First-principles data

Q: What does PBE+D3(BJ) give for an ultrathin sheet of BiSbSTe₂ [C2/m, No. 12] (layer number N = 1)?
A: The ionisation energy is 5.11 eV.

Task: estimate the PBEsol+D3 result for the (100) face of KH₂N [P4₂/ncm, No. 138] (film thickness 5.0 Å).
Answer: ionisation energy 3.34 eV

Q: What does DFT-PBEsol give for the (11-20) surface of HgZnBiBr [P3m1] (7.0 Å film)?
A: The ionisation energy is 4.74 eV.

Q: What does HSE06@PBE give for an ultrathin sheet of SnPtS₄ (tin platinum sulfide) [P2/m, No. 10] (number of layers: 3)?
A: The ionisation energy is 6.52 eV.

Q: What does PW91 give for the (0001) face of alpha-gallia [R3̄c, No. 167] (film thickness 6.8 Å)?
A: The ionisation energy is 7.18 eV.

Task: estimate the r2SCAN+rVV10 result for an ultrathin sheet of ordered Hf₀.₅Zr₀.₅S₂ [P2₁/m, No. 11] (layer number N = 1).
Answer: ionisation energy 6.69 eV

Task: estimate the PBE+rVV10L result for an ultrathin sheet of W₂MoTe₂SSe₃ (remark: doubtful).
Answer: ionisation energy 4.96 eV

Task: estimate the PBEsol+D3(BJ) result for an ultrathin sheet of δ-gallium monoselenide [P6₃mc, No. 186] (number of layers: 3).
Answer: ionisation energy 5.33 eV
As measured, GaSe (P-6m2) has an ionisation energy of 5.4 eV (ultraviolet photoemission in ultrahigh vacuum).